Simulation summary

Calculations on Pd4AgAl5 [P4/mmm] with HSE06 yield a computed bandgap of 0.00 eV.

With HISS, we obtain for Ni2VPO7 [Cm] a computed bandgap of 4.63 eV.

Calculations on AlCo3Ge2 [P6/mmm] (on the lattice of SnCo3Ge2) with HSE06 yield a computed bandgap of 0.00 eV.

With HSE06, we obtain for dolomite-type BaB2SnO6 (under biaxial strain of -1.5% in the (0001) plane) a computed bandgap of 5.72 eV.

With HSEsol, we obtain for MgTiCu4In2 [P4/mmm] a computed bandgap of 0.00 eV.

Calculations on Ir2CoCuAl4 [C222] with TPSS yield a computed bandgap of 0.00 eV.

In experiments on KNa2Sb (cubic, Fm-3m), the band gap is 1.0 eV (p-type photocathode). Calculations on KNa2Sb [Fm-3m] (under biaxial strain of -0.8% in the (001) plane) with GW (G₀W₀@PBE) yield a computed bandgap of 1.63 eV.

Calculations on HgGaBr4 [P-1] with HSE06+D3(BJ) yield a computed bandgap of 3.42 eV.

With HSE06, we obtain for Nb2AuC [R-3m] a computed bandgap of 0.00 eV.

With HSE06, we obtain for Y3PdLiAg [I4/mmm] a computed bandgap of 0.00 eV.

Calculations on Sc6Sn2C [Fm-3m] with LAK yield a computed bandgap of 0.00 eV.

With HISS, we obtain for CaAuAl [P-62m] a computed bandgap of 0.00 eV.

Calculations on Ca2Mg2PAsI2 [P2/m] with N12 yield a computed bandgap of 0.80 eV.

With PBEsol, we obtain for Ga4AlP4As [Imm2] (under biaxial strain of -1.6% in the (010) plane) a computed bandgap of 1.11 eV.

When unstrained WSnO4 (α (orthorhombic), Pnna) is measured, the band gap is 1.7 eV (indirect, approximate). With HSE06, we obtain for α-WSnO4 (+1.5% (001) biaxial strain, out-of-plane dimension fixed) (remark: doubtful: two programs disagree under PBEsol) a computed bandgap of 2.58 eV.

Calculations on MoAu2 [Fd-3m] with HSEsol+SOC yield a computed bandgap of 0.00 eV.

With HSE06, we obtain for K5AuO2Te [P4/mmm] a computed bandgap of 2.47 eV.

Calculations on MgHg2ZnTe4 [Pmm2] (using the CdHg2ZnTe4 cell parameters) with GW (G₀W₀@r²SCAN) yield a computed bandgap of 1.16 eV.

Calculations on Li4SrSb2 [R-3m] ([1-100]–[0001] shear strain: +1.5%) with PBEsol yield a computed bandgap of 0.54 eV.

In the lab, BeTe (F-43m) shows a band gap of 2.8 eV (indirect). With HSE06, we obtain for wurtzite BeTe [P6_3mc] a computed bandgap of 2.93 eV.

Calculations on ScInTeS5 [P1] with DD-RSH-CAM+SOC yield a computed bandgap of 2.70 eV.

With MS0, we obtain for BaWO3 [Pm-3m] a computed bandgap of 0.00 eV.

In experiments on unstrained Si (4-layer polytype, P63/mmc), the band gap is 1.2 eV (optical transmission). Calculations on 2H-Si (under biaxial strain of +1% in the (11-20) plane) with HSE06 yield a computed bandgap of 0.89 eV.

Calculations on TiSnTaSe6 [P3m1] with rev-vdW-DF2 yield a computed bandgap of 0.00 eV.